Computed values

We ran DFT (PBEsol) on Zn₂SeTe (P3m1, #156) and found that its V/N is 25.2 Å^3/atom. When K2NiF4-type Sr₂VO₄ (under biaxial strain of +1.5% in the (110) plane, other dimensions fixed) is calculated with optB86b-vdW, the density of states N(E) averaged over approximately EF ± 0.2 eV is 0.338 states/eV per atom, the spin polarization around the Fermi energy is 83.18 % and the largest local magnetic moment (spin contribution) is 0.761 μ_B. We ran DFT (PBE) on Ni4SiGe3 (Pm) and found that its density of states N(E) averaged over approximately EF ± 0.2 eV is 0.294 states/eV per atom. When Fe₂Mn₂O₇ (Fdd2, #43) is calculated with PBE+U, the total magnetic moment per atom is 0.00 μB per atom. We ran DFT-LDA on MnCl₂ (C2/m, #12) (uniaxial [100] strain of +2%) and found that its total magnetic moment per atom is 0.00 μB per atom. When CoCrO4 (Cmcm) is calculated with MACE-MPA-0 (machine-learned potential), the V/N is 12.7 Å^3/atom. As measured, it has a volume of 11.92 Å³/atom (diffraction). When NiIn₂O₄ (I4/mmm, #139) is calculated with r2SCAN meta-GGA, the ΔEf is -1.22 eV atom⁻¹. We ran r2SCAN meta-GGA on SnSi₄C₅ (P3m1, #156) (at 6 GPa) and found that its V/N is 11.1 Å^3/atom. When Ge₃Si (P3m1, #156) (uniaxial [11-20] strain of +3.6%) is calculated with DFT (PBEsol), the strain averaged over the two transverse directions is -0.735 %. We ran DFT (PBEsol) on In₄AlSb₅ (Imm2, #44) and found that its longest In bond length in the first coordination shell is 2.828 Å. We ran SevenNet-l3i5 (machine-learned potential) on TaSbO₅ (Cmmm, #65) and found that its Hill shear modulus is 73.23 GPa, its E_Hill is 194.1 GPa, its frequency of the highest optical mode at Γ in the computed cell is 940.6 cm-1, its energy difference ΔE with respect to the Cmcm ordered configuration is 5.447 meV per atom, its Poisson's ratio (Hill) is 0.325 and its longitudinal wave velocity of the polycrystalline aggregate is 6.628 km s⁻¹. When CoCO₃ (R-3c, #167) (uniaxial [0001] strain of +1.5%) is calculated with DFT (PBE), the a is 4.671 Å, the length of lattice vector c is 15.29 Å, the theoretical density is 4.103 g/cm³, the mean NN distance is 1.462 Å, the minimum distance from C to its nearest neighbors is 1.296 Å and the longest C bond length in the first coordination shell is 1.296 Å. In the lab, unstrained CoCO3 (cobaltocalcite, R-3c) shows a = 4.68 Å. In the lab, unstrained CoCO3 (spherocobaltite, R-3c) shows a density of 4.1 g/cm³.